First-principles data

TaVS5 [P2/m] (at 4 GPa) was studied in DFT (PBEsol), where its unit cell dimension a equals 4.530 angstrom, its lattice parameter b equals 3.934 angstrom, its unit-cell parameter c equals 14.58 angstrom, its density equals 5.020 g/cm3, its average nearest-neighbor distance ⟨d_NN⟩ equals 2.280 angstrom and its shortest bond length from V to its first coordination sphere equals 2.191 angstrom.

Within DFT (PBE), tetragonal YSc2InN4 [I-4m2] (biaxially strained by -1.2% in the (110) plane) is found to have a unit cell dimension a of 4.667 angstrom, a unit-cell parameter c of 9.225 angstrom, a density of 5.780 g/cm3, an average nearest-neighbor distance ⟨d_NN⟩ of 2.244 angstrom, a shortest bond length from Sc to its first coordination sphere of 2.201 angstrom and a maximum first-shell Sc–neighbour separation r_max of 2.336 angstrom.

wurtzite ZnS ([0001] axis strained uniaxially by +0.75%) was studied in DFT (PBEsol), where its unit cell dimension a equals 3.777 angstrom, its unit-cell parameter c equals 6.258 angstrom, its density equals 4.187 g/cm3, its average nearest-neighbor distance ⟨d_NN⟩ equals 2.322 angstrom, its shortest bond length from Zn to its first coordination sphere equals 2.322 angstrom and its maximum first-shell Zn–neighbour separation r_max equals 2.330 angstrom. Experimentally, unstrained ZnS (wurtzite 2H, P63mc) has a density of 4.09 g/cm³ (X-ray density). Experimentally, unstrained ZnS (wurtzite, P63mc) has a = 3.822, c = 6.26 Å (300 K).

Within DFT (PBE), rhombohedral Ti8C5 [R-3m] (at 16 GPa) is found to have a unit cell dimension a of 5.985 angstrom, a unit-cell parameter c of 14.42 angstrom, a density of 4.934 g/cm3, an average nearest-neighbor distance ⟨d_NN⟩ of 2.076 angstrom, a shortest bond length from Ti to its first coordination sphere of 2.069 angstrom and a maximum first-shell Ti–neighbour separation r_max of 2.109 angstrom. When Ti8C5 (trigonal ordered, R-3m) at ambient pressure is measured, a = 6.115, c = 14.9 Å.

Within DFT (PBE), HfMn6Sn6 [P6/mmm] is found to have a unit cell dimension a of 5.394 angstrom, a unit-cell parameter c of 8.961 angstrom, a density of 8.976 g/cm3, an average nearest-neighbor distance ⟨d_NN⟩ of 2.739 angstrom, a shortest bond length from Mn to its first coordination sphere of 2.697 angstrom and a maximum first-shell Mn–neighbour separation r_max of 2.792 angstrom. Experimentally, it has a = 5.449, c = 8.977 Å (300 K, neutron powder diffraction).

orthorhombic Ag2InSn [Cmmm] (biaxially strained by +1% in the (010) plane) was studied in DFT (r2SCAN), where its unit cell dimension a equals 6.242 angstrom, its lattice parameter b equals 8.586 angstrom, its unit-cell parameter c equals 3.186 angstrom, its density equals 8.737 g/cm3, its average nearest-neighbor distance ⟨d_NN⟩ equals 3.095 angstrom and its shortest bond length from Sn to its first coordination sphere equals 3.095 angstrom.

monoclinic SnGeO4 [P2_1/c] (biaxially strained by +0.8% in the (001) plane) was studied in DFT (PBEsol), where its unit cell dimension a equals 4.947 angstrom, its lattice parameter b equals 4.950 angstrom, its unit-cell parameter c equals 4.900 angstrom, its density equals 7.078 g/cm3, its average nearest-neighbor distance ⟨d_NN⟩ equals 1.926 angstrom and its shortest bond length from Ge to its first coordination sphere equals 1.870 angstrom.

PbGe4 [I-4m2] was studied in DFT (PBEsol), where its unit cell dimension a equals 4.179 angstrom, its unit-cell parameter c equals 29.97 angstrom, its density equals 6.315 g/cm3, its average nearest-neighbor distance ⟨d_NN⟩ equals 2.536 angstrom, its shortest bond length from Pb to its first coordination sphere equals 2.684 angstrom and its maximum first-shell Pb–neighbour separation r_max equals 2.686 angstrom.

Within DFT (PBE), Zr3Te2S [R32] (+0.8% biaxial strain in the (0001) plane) is found to have a unit cell dimension a of 6.439 angstrom, a unit-cell parameter c of 11.18 angstrom, a density of 6.963 g/cm3, an average nearest-neighbor distance ⟨d_NN⟩ of 2.813 angstrom, a shortest bond length from Zr to its first coordination sphere of 2.793 angstrom and a maximum first-shell Zr–neighbour separation r_max of 2.890 angstrom.

CdI2-type FeI2 ([11-20] axis strained uniaxially by +2%) was studied in r2SCAN+rVV10, where its unit cell dimension a equals 4.006 angstrom, its unit-cell parameter c equals 6.699 angstrom, its density equals 5.455 g/cm3, its average nearest-neighbor distance ⟨d_NN⟩ equals 2.803 angstrom, its shortest bond length from I to its first coordination sphere equals 2.803 angstrom and its maximum first-shell I–neighbour separation r_max equals 2.835 angstrom. In experiments on unstrained FeI2 (CdI2 type, P-3m1), a = 4.04, c = 6.74 Å. In experiments on unstrained FeI2 (P-3m1), the density is 5.315 g/cm³.

tetragonal VNbO4 [I-4m2] (biaxially strained by +0.5% in the (001) plane) was studied in DFT (PBEsol), where its unit cell dimension a equals 3.876 angstrom, its unit-cell parameter c equals 9.550 angstrom, its density equals 4.811 g/cm3, its average nearest-neighbor distance ⟨d_NN⟩ equals 1.975 angstrom, its shortest bond length from V to its first coordination sphere equals 1.976 angstrom and its maximum first-shell V–neighbour separation r_max equals 2.017 angstrom.

KNO3 phase IV [Pnma] was studied in DFT (LDA), where its unit cell dimension a equals 5.877 angstrom, its lattice parameter b equals 5.284 angstrom, its unit-cell parameter c equals 8.968 angstrom, its density equals 2.411 g/cm3, its average nearest-neighbor distance ⟨d_NN⟩ equals 1.544 angstrom and its shortest interatomic distance involving K equals 2.697 angstrom. In experiments on KNO3 (Pnma), a = 6.431, b = 5.414, c = 9.166 Å (298 K, diffraction, on the paper's own axes) and the density is 2.1 g/cm³ (298 K).